{"compound": "ordered In0.5Ga0.5Sb", "space_group": "No. 156", "system": "(1,1) superlattice", "method": "PBEsol", "formation energy from the elements [eV per atom]": -0.08}
{"compound": "ZrSnSSe3", "space_group": "P3m1", "system": "1 + 1 superlattice", "method": "GLLB-SC", "hole effective mass (harmonic mean over directions) [m0]": 0.584}
{"compound": "TaAlAg2", "space_group": "No. 49", "system": "(2,2) superlattice", "method": "PBEsol", "mean bond length at the Ta site for 10-fold coordination [angstrom]": 2.860}
{"compound": "ordered Sc0.5Al0.25In0.25N", "space_group": "No. 119", "system": "(1,1) superlattice", "method": "SevenNet-0+D3(BJ) (machine-learned potential)", "formation energy from the elements [eV per atom]": -1.29}
{"compound": "alpha-hafnium metal", "observed": "volume = 22.35 Å³/atom (diffraction)", "method": "PET-OMAD-S (machine-learned potential)", "V/N [Å^3/atom]": 21.7}
{"compound": "SnZnSe2", "system": "nanosheet, 2L, θ = 0°, Se-over-hollow registry", "method": "HSE03", "computed electronic band gap [eV]": 0.97}
{"compound": "vanadium(IV) telluride (VTe2)", "system": "nanosheet, double layer, 180° relative rotation, Te facing a hollow of the other layer", "method": "PBE", "work function [eV]": 4.86}
{"compound": "zinc-blende SiGe", "space_group": "F-43m", "system": "1 + 1 superlattice", "observed": "Si0.5Ge0.5 (alloy, amorphous): optical gap = 1.45 eV (film, hydrogenated a-Si,Ge:H, about 50 at.% Ge, glow discharge, Tauc plot)", "method": "HSE06", "computed electronic band gap [eV]": 1.19}
{"compound": "Fe4CoNiPt2", "space_group": "No. 47", "system": "(1,1) superlattice", "method": "LDA", "D(E) averaged from about 0.4 eV below to about 0.4 eV above EF [states/eV per atom]": 1.132, "DOS spin polarization near EF [%]": -13.49, "largest on-site spin moment [Bohr magnetons]": 2.568}
{"compound": "ordered Hg0.5Zn0.5Se", "space_group": "No. 160", "method": "PBEsol+D3", "V/N [Å^3/atom]": 25.5}
{"compound": "thallium lead triiodide (TlPbI3)", "space_group": "No. 63", "observed": "band gap = 2.17 eV (single crystal, UV-vis-IR absorption spectroscopy)", "method": "r2SCAN", "computed electronic band gap [eV]": 2.52}
{"compound": "HfTiGe2", "space_group": "Amm2", "method": "rev-vdW-DF2", "D(E) averaged from about 0.4 eV below to about 0.4 eV above EF [states/eV per atom]": 0.527}
{"compound": "ordered Sn0.5Si0.5O2", "space_group": "No. 113", "method": "HSE06@PBE", "computed electronic band gap [eV]": 4.02}
{"compound": "ZrMoN2", "space_group": "No. 187", "method": "PBEsol", "remark": "doubtful: it includes the strain energy of another functional's geometry", "formation energy from the elements [eV per atom]": -1.26}
{"compound": "Li2SrTaNbO7", "space_group": "No. 107", "system": "(1,1) superlattice", "method": "PBEsol", "V/N [Å^3/atom]": 11.7}
{"compound": "L12 Ni3Pt", "observed": "saturation moment per atom = 0.38 μB (Cu3Au type (L1_2), ordered, annealed, ordered; extrapolated to 0 K)", "method": "PBE", "magnetic moment [μB per atom]": 0.61}